Calculated properties

crystal	space group	method	average volume per atom [Å³/atom]	lab value
hollandite titanium dioxide	I4/m, no. 87	r²SCAN	12.8	TiO2 (P42/mnm): volume 10.41 Å³/atom (diffraction)
ZnS	P42/mnm	r²SCAN	20.6	ZnS (10-layer polytype, P63mc): volume 19.76 Å³/atom (diffraction)
O4 Y2	P31m, no. 157	r²SCAN	13.0	O4 Y2 (P21/c): volume 17.16 Å³/atom (diffraction)
Hf4 In3 O12	R3, no. 146	r²SCAN	12.3	-
Al1 Mn2 V1	Fm$\bar{3}$m, no. 225	r²SCAN	13.9	-
C7 Ru1 W6	R3m, no. 160	r²SCAN	10.6	-
Al3 Hf1 Y1 Zr7	Cmmm, no. 65	r²SCAN	21.4	-
As1 Be5 P7 Zn7	P$\bar{4}$m2, no. 115	r²SCAN	16.3	-
B2 Fe1 Mn2	I$\bar{4}$m2, no. 119	r²SCAN	9.1	-
Al2 B1 Cu1 S7 Si1	P3$_{1}$, no. 144	r²SCAN	21.1	-
NdPtAl2	Cmcm	r²SCAN	20.4	-
TiNi6Si	Fm-3m	r²SCAN	10.9	-
Bi1 O12 Ta2 Tl1 Y2	P2/c, no. 13	r²SCAN	12.8	-
Al1 C3 Hf4	P6$_{3}$/mmc, no. 194	r²SCAN	14.6	-
Ta3 Ti1	Immm, no. 71	r²SCAN	17.8	-
Ta4C2N	P63/mmc	r2SCAN+rVV10	12.2	-